First-principles data

- Hf (P6/mmm): PET-MAD-S 1.6 (machine-learned potential) GH 65.84 GPa, Young's modulus (Voigt–Reuss–Hill average) 159.5 GPa, C11 188.9 GPa, C12 65.98 GPa, C13 26.05 GPa, C33 213.9 GPa [experiment: Hf (A3, P63/mmc): Young's modulus 137 GPa; Hf (P63/mmc): shear modulus 54.7 GPa (298 K, ultrasonic interferometry)]